Simulation summary

Task: estimate the PBE+D3(BJ) result for hexagonal W₃MoS₄Se₄ in P6̄m2, #187.
Answer: average volume per atom 19 A^3/atom

Q: What does PET-MAD-S 1.6 (machine-learned potential) give for C54 titanium disilicide in Fddd, #70?
A: The average volume per atom is 14 A^3/atom.
In the lab, it shows a volume of 14.14 Å³/atom (diffraction).

Task: estimate the MACE-MPA-0 (machine-learned potential) result for LaScTa2O8 in Cm (+1% biaxial strain in the (001) plane).
Answer: average volume per atom 14 A^3/atom

Q: What does PBEsol give for monoclinic MgHgTe₁₀ in C2/m, #12?
A: The average volume per atom is 32 A^3/atom.

Task: estimate the GFN1-xTB (tight binding) result for zincblende SiGe (+0.5% (001) biaxial strain).
Answer: average volume per atom 23 A^3/atom

Task: estimate the PET-OMat-S (machine-learned potential) result for monoclinic SiGe₅P₈ in Pm, #6.
Answer: average volume per atom 23 A^3/atom

Q: What does PET-MAD-S 1.6 (machine-learned potential) give for rhombohedral LaYAl₂O₆ in R32, #155 (uniaxial strain ∥ [0001]: -2%)?
A: The average volume per atom is 10 A^3/atom.

Task: estimate the PBEsol result for wurtzite CdS in P63mc (+2% uniaxial strain along [11-20]).
Answer: average volume per atom 25 A^3/atom
As measured, unstrained CdS (P63mc) has a volume of 25.12 Å³/atom (diffraction).

Task: estimate the PBEsol result for monoclinic MgSc₂GeO₆ in P2₁/c, #14.
Answer: average volume per atom 10 A^3/atom

Task: estimate the PBEsol result for orthorhombic TiNbGe₂Si₂ in F222, #22.
Answer: average volume per atom 15 A^3/atom

Q: What does PET-OMat-S (machine-learned potential) give for trigonal Ta₂W₃MoN₆ in P3m1, #156?
A: The average volume per atom is 12 A^3/atom.

Q: What does SevenNet-l3i5 (machine-learned potential) give for V4CN3 in Pm-3m?
A: The average volume per atom is 9 A^3/atom.